DFT results

compound & space group & system & functional & remark & result & experiment \\
\hline
CuNb & Pm-3m & - & r²SCAN & - & calculated bandgap energy 0.00 eV & - \\
Pb2CdS3 & #139 & +1.5% biaxial strain in the (110) plane & MVS & - & calculated bandgap energy 0.75 eV & - \\
Pt2Mo-type VNi2 & - & +3.6% biaxial strain in the (001) plane & PET-OMAD-S (machine-learned potential) & - & strain energy Es 33.68 meV atom⁻¹; mean in-plane stress (negative in compression) 12.78 GPa & - \\
TiNbZn4 & #216 & -4.5% biaxial strain in the (001) plane & PET-MAD-S 1.6 (machine-learned potential) & - & strain energy Es 55.89 meV atom⁻¹; mean in-plane stress (negative in compression) -14.69 GPa & - \\
AgNaVF6 & #216 & - & r²SCAN & - & largest local magnetic moment (spin contribution) 1.019 μ_B & - \\
RuO4 & C2/c & +2% biaxial strain in the (001) plane & r2SCAN+D3(BJ) & - & strain energy Es 0.731 meV atom⁻¹; mean in-plane stress (negative in compression) 0.613 GPa & - \\
TiAg2Al5 & #139 & on the lattice of TiCo2Al5 & PBEsol & - & N(E) within ~0.2 eV of EF 0.382 states/eV per atom; arithmetic mean of the Voigt and Reuss shear moduli 83.93 GPa; Young's modulus (Voigt–Reuss–Hill average) 222.5 GPa; c11 309.6 GPa; c12 131.6 GPa; c13 194.7 GPa & - \\
CdSnO2 & Pmn21 & +1.5% uniaxial strain along [010], other dimensions held & r2SCAN+rVV10 & - & calculated bandgap energy 0.49 eV & - \\
LaAsO3 & R3m & on the lattice of LuAsO3 & HSE06+BSE & doubtful & electron–hole binding energy of the lowest direct excitonic state 0.547 eV; refractive index at 589 nm including excitonic effects 1.993 & - \\
SnZrSe2Te2 & #8 & - & r2SCAN+D3(BJ) & - & shortest Zr nearest-neighbour distance 2.629 angstrom; d_max from Zr to its first coordination shell 2.984 angstrom & - \\
ordered Hf0.5Zr0.5Ni2 & #164 & - & MACE-MPA-0 (machine-learned potential) & without LO-TO splitting & maximum zone-center phonon frequency (no LO-TO splitting) 294 cm^-1 & - \\
CFN & #59 & - & HSE06+D3 & - & cell volume per atom 18.0 Å3/atom & - \\
Ca2CoNi3 & C2/m & +3.6% uniaxial strain along [010], other dimensions held & HSE06 & - & calculated bandgap energy 0.00 eV & - \\
Pb3Hg2S2Te3 & #8 & +0.8% uniaxial strain along [010] & PBEsol & - & d_max from Te to its first coordination shell 3.226 angstrom; mean lateral strain ε_lat -0.255 % & - \\
sulvanite-type copper vanadium selenide & - & started as Cmm2 & r2SCAN-L & doubtful: it includes the strain energy of another functional's geometry & ΔEf -0.53 eV/atom & - \\
L12 FePt3 & - & at 5 GPa & MACE-MPA-0 (machine-learned potential) & not the ground state & cell volume per atom 14.7 Å3/atom & FePt3 (Pm-3m) at ambient pressure: volume = 14.42 Å³/atom (diffraction) \\
Hg2Cd6S7Se & #156 & +1% biaxial strain in the (11-20) plane & PBEsol & - & calculated lowest direct band-gap energy E_dir 0.157 eV & - \\
Al4As3Sb & P-4m2 & - & PBEsol & - & direction-averaged hole mass mh (harmonic mean) 0.220 m_0; arithmetic mean of the Voigt and Reuss shear moduli 35.97 GPa; Young's modulus (Voigt–Reuss–Hill average) 91.52 GPa; c11 122.4 GPa; c12 28.43 GPa & - \\
NiCo6Ag & #123 & at 9 GPa & r²SCAN & - & magnetic moment per atom 1.49 μ_B/atom & - \\
calcium hydride fluoride & #93 & - & WC & - & median energy of optical excitations 8.159 eV & - \\
Zr3CrSi4C8 & #1 & - & PBEsol+DMFT & - & largest lasting magnetic moment of any d shell in the paramagnetic regime 0.589 μ_B; largest instantaneous d-shell moment m_inst 1.976 μ_B; quasiparticle mass enhancement 1.259 & - \\
Ti2Fe2Ir2SnAl & #115 & -3% uniaxial strain along [110] & PBEsol+SOC & - & magnetic moment per atom 0.12 μ_B/atom & - \\
HfNbLiCuSn4 & Pmm2 & on the lattice of HfZrLiCuSn4 & rSCAN & - & N(E) within ~0.2 eV of EF 0.255 states/eV per atom & - \\
Pt7Ag & #225 & - & r2SCAN+rVV10 & doubtful & N(E) within ~0.2 eV of EF 1.200 states/eV per atom & - \\
Ge2Se5 & #12 & - & PBEsol & - & calculated lowest direct band-gap energy E_dir 0.452 eV & - \\
PbGe9 & #119 & -0.5% biaxial strain in the (100) plane & MACE-MPA-0 (machine-learned potential) & - & cell volume per atom 24.8 Å3/atom & - \\
SrAlGeH & #156 & +2% biaxial strain in the (10-10) plane, other dimensions held & r²SCAN & doubtful: the cell may not be fully relaxed & shortest H nearest-neighbour distance 1.733 angstrom; d_max from H to its first coordination shell 1.733 angstrom & - \\
BaZnIn & #12 & - & PET-OMAD-S (machine-learned potential) & - & bulk modulus B0 32 GPa & - \\
In3IrO6 & #148 & - & B3PW91 & - & calculated lowest direct band-gap energy E_dir 1.783 eV & - \\
Zn6SnSSe6 & #160 & - & HSE06 & - & calculated bandgap energy 1.66 eV & - \\
LaAlF6 & #225 & -1% uniaxial strain along [110] & HSE06 & - & ρ 3.283 g/cm3; average nearest-neighbor distance 1.873 angstrom; shortest F nearest-neighbour distance 1.808 angstrom; d_max from F to its first coordination shell 1.810 angstrom; mean lateral strain ε_lat 0.401 % & - \\
NbMo2O6 & #136 & - & PBEsol & - & cell volume per atom 11.2 Å3/atom & - \\